{"formula": "ScGeSe3", "sg": "No. 36", "case": "two-dimensional structure, 1 layer", "xc": "vdW-DF-C09", "formation energy per atom [eV atom⁻¹]": -0.94}
{"formula": "Y2ScZr3N6 (yttrium scandium zirconium nitride)", "sg": "No. 12", "xc": "r2SCAN", "formation energy per atom [eV atom⁻¹]": -2.01}
{"formula": "V-Mo compound V2Mo", "sg": "No. 139", "xc": "HSE06", "remark": "doubtful: it includes the strain energy of another functional's geometry", "formation energy per atom [eV atom⁻¹]": -0.09}
{"formula": "Cu3Ge (copper germanide)", "sg": "No. 194", "xc": "r2SCAN+rVV10", "formation energy per atom [eV atom⁻¹]": 0.01}
{"formula": "AgBi2F8 (silver bismuth fluoride)", "sg": "No. 12", "xc": "r2SCAN", "formation energy per atom [eV atom⁻¹]": -2.20}
{"formula": "Ag-Sn compound Ag3Sn", "sg": "No. 194", "xc": "MACE-MPA-0 (machine-learned potential)", "formation energy per atom [eV atom⁻¹]": -0.02, "measured": "Ag3Sn (Pmmn): formation enthalpy = -18.76 kJ/mol, or -0.04862 eV/atom (298.15 K, solid-state EMF at 327-427 K)"}
{"formula": "Zr-Ta-Rh compound Zr5Ta3Rh", "sg": "No. 44", "xc": "HSE06", "formation energy per atom [eV atom⁻¹]": -0.02}
{"formula": "Co-Ag compound Co3Ag", "sg": "No. 187", "xc": "r2SCAN", "formation energy per atom [eV atom⁻¹]": 0.26}
{"formula": "keatite (SiO2)", "xc": "LDA", "remark": "doubtful: it includes the strain energy of another functional's geometry", "formation energy per atom [eV atom⁻¹]": -3.13, "measured": "SiO2 (low quartz (α), P3121): formation enthalpy = -3.1463 eV/atom (298 K)"}
{"formula": "In2Ga5Sb7 (indium gallium antimonide)", "sg": "No. 8", "xc": "r2SCAN+SOC", "formation energy per atom [eV atom⁻¹]": -0.22}
{"formula": "K3Au3As2", "sg": "R-3m", "xc": "PBEsol+D3(BJ)", "remark": "doubtful: it includes the strain energy of another functional's geometry", "formation energy per atom [eV atom⁻¹]": -0.38}
{"formula": "ScInN2 (scandium indium nitride)", "sg": "No. 26", "xc": "AM05", "remark": "doubtful: it includes the strain energy of another functional's geometry", "formation energy per atom [eV atom⁻¹]": -0.79}
{"formula": "CdGaSbTe", "sg": "No. 160", "xc": "PBEsol", "formation energy per atom [eV atom⁻¹]": -0.22}
{"formula": "Mg-Sc-Rh compound Mg3Sc4Rh", "sg": "No. 123", "xc": "HSE06", "remark": "doubtful: it includes the strain energy of another functional's geometry", "formation energy per atom [eV atom⁻¹]": -0.34}
{"formula": "Na3LiO4", "sg": "Cm", "xc": "AM05", "formation energy per atom [eV atom⁻¹]": -1.19}
{"formula": "Yb2Co3NiSi4", "sg": "C222", "xc": "MACE-MPA-0 (machine-learned potential)", "formation energy per atom [eV atom⁻¹]": -0.70}
{"formula": "La-Sc-Zn compound LaSc5Zn4", "sg": "No. 123", "xc": "PBEsol", "formation energy per atom [eV atom⁻¹]": -0.29}
{"formula": "Nb8RuIr3Co12", "sg": "R-3m", "xc": "r2SCAN", "formation energy per atom [eV atom⁻¹]": -0.11}
{"formula": "Sn2SbTeSe3", "sg": "No. 5", "xc": "r2SCAN", "formation energy per atom [eV atom⁻¹]": -0.27}
{"formula": "WMo4S5Se5", "sg": "No. 8", "case": "two-dimensional structure, 1 layer", "xc": "r2SCAN+D3(BJ)", "formation energy per atom [eV atom⁻¹]": -0.80}
{"formula": "Zr4Pd3PtGe4 (zirconium palladium platinum germanide)", "sg": "No. 6", "xc": "r2SCAN", "formation energy per atom [eV atom⁻¹]": -0.99}
{"formula": "TiIrCuAl", "sg": "F-43m", "xc": "rMS-RPBEl", "remark": "doubtful: it includes the strain energy of another functional's geometry", "formation energy per atom [eV atom⁻¹]": -0.69}
{"formula": "Sr-Ag-Bi compound SrAgBi", "sg": "No. 216", "xc": "optB88-vdW", "remark": "doubtful: it includes the strain energy of another functional's geometry", "formation energy per atom [eV atom⁻¹]": -0.58}
{"formula": "Sc-Li-Al-Ga compound Sc4Li2Al3Ga", "sg": "No. 38", "xc": "GAM", "remark": "doubtful: it relaxed to a cell whose proportions differ from the given one's by over 8%", "formation energy per atom [eV atom⁻¹]": -0.08}